{"formula": "Ba2HfOS3", "sg": "Immm", "xc": "r2SCAN", "net magnetic moment [μB/atom]": 0.0}
{"formula": "FeSnAs", "sg": "P-3m1", "xc": "r2SCAN+rVV10", "density [g/cm³]": 7.03, "energy above competing phases [meV/atom]": 36, "cohesive energy [eV/atom]": 3.87, "states at Fermi level [per eV per atom]": 0.44}
{"formula": "Sc4Zr5S9", "sg": "P-6m2, #187", "case": "reaction: anode_Li", "xc": "the RPA on a reaction (on r2SCAN's orbitals, with some energies from r2SCAN+rVV10)", "remark": "from its rivals", "mean voltage with Li down to 0.05 V by the RPA [V]": 0.39}
{"formula": "AlC", "sg": "P-3, #147", "xc": "r2SCAN+rVV10", "net magnetic moment [μB/atom]": 0.0}
{"formula": "Mn2IrCuSb2", "sg": "I-42d", "xc": "r2SCAN", "net magnetic moment [μB/atom]": 1.4}
{"formula": "Y3ZrP4", "sg": "R-3m, #166", "xc": "r2SCAN", "net magnetic moment [μB/atom]": 0.0}
{"formula": "YVI5", "sg": "P-3, #147", "xc": "r2SCAN+U+rVV10", "density [g/cm³]": 4.89, "energy above competing phases [meV/atom]": 8}
{"formula": "post-perovskite Al2O3", "xc": "AFQMC on cohesion (against r2SCAN)", "correction by AFQMC to the cohesive energy [eV per atom]": -0.01}
{"formula": "zincblende AlSb", "case": "(110)-oriented surface", "xc": "r2SCAN+rVV10", "ionization energy [eV]": 5.1, "experiment": "ionisation energy = 5.22 eV ((110) face)"}
{"formula": "NiInC", "sg": "Pm, #6", "xc": "r2SCAN", "formation energy [eV/atom]": -0.1}
{"formula": "K2TiO2S", "sg": "Cmcm, #63", "xc": "r2SCAN+rVV10", "volume [Å³/atom]": 19}
{"formula": "ThMn2Al2", "sg": "I4/mmm, #139", "xc": "r2SCAN", "volume [Å³/atom]": 20}
{"formula": "Ti2W3B6", "sg": "I4_1md, #109", "xc": "r2SCAN", "formation energy [eV/atom]": -0.7}
{"formula": "Ti4MnAl3", "sg": "P4/mmm, #123", "case": "double counting: fixed, bands: pbesol, kelvin: 600", "xc": "PBEsol+DMFT at 600 K with a fixed double counting", "magnetic ions' share of the states at the poorer edge of the gap by DMFT, taken as 0 if there is no gap or a wide band sets it [%]": 0.00}
{"formula": "Nb15Al3Sn2", "sg": "P2/m, #10", "xc": "r2SCAN", "density [g/cm³]": 7.88, "energy above competing phases [meV/atom]": 46, "cohesive energy [eV/atom]": 5.89, "states at Fermi level [per eV per atom]": 0.83}
{"formula": "Sc2Sn3N4", "sg": "P3m1", "case": "no spin", "xc": "r2SCAN+rVV10", "density [g/cm³]": 5.42, "cohesive energy [eV/atom]": 5.19, "states at Fermi level [per eV per atom]": 0.16}
{"formula": "LiPN2", "sg": "I-42d, #122", "xc": "diffusion Monte Carlo on cohesion (with LDA's fixed nodes)", "cohesive energy by diffusion Monte Carlo [eV per atom]": 4.63}
{"formula": "CaCo3Cu5", "sg": "Imm2", "xc": "r2SCAN", "volume [Å³/atom]": 13}
{"formula": "Th2MnAl3", "sg": "P6_3/mmc, #194", "xc": "r2SCAN", "largest atomic moment [μB]": 3.77, "magnetisation [T]": 0.33, "size of the spin polarisation at Fermi level [%]": 0.00, "lead of parallel spins over the best other order [meV per magnetic atom]": 35}
{"formula": "Ca2ZrS4", "sg": "Pbam", "xc": "r2SCAN+rVV10", "shear modulus [GPa]": 34, "Young's modulus [GPa]": 86}
{"formula": "β-B2O3", "sg": "Cmc21", "case": "(100) surface", "xc": "r2SCAN+rVV10", "surface energy [J/m2]": 1.1, "experiment": "B2O3 (phase not stated): mean surface energy = 0.096 J/m² (solid)"}
{"formula": "Cu2MnFeO4", "sg": "P-1", "xc": "r2SCAN+U", "formation energy [eV/atom]": -1.4}
{"formula": "Y2IrO5", "sg": "C2/m, #12", "xc": "r2SCAN", "formation energy [eV/atom]": -2.7}
{"formula": "La3Nb2Ge2", "sg": "P2/m, #10", "xc": "r2SCAN", "remark": "the magnetic order is undecided", "largest atomic moment [μB]": 0.17, "magnetisation [T]": 0.03, "size of the spin polarisation at Fermi level [%]": 15, "lead of parallel spins over the best other order [meV per magnetic atom]": 0.0}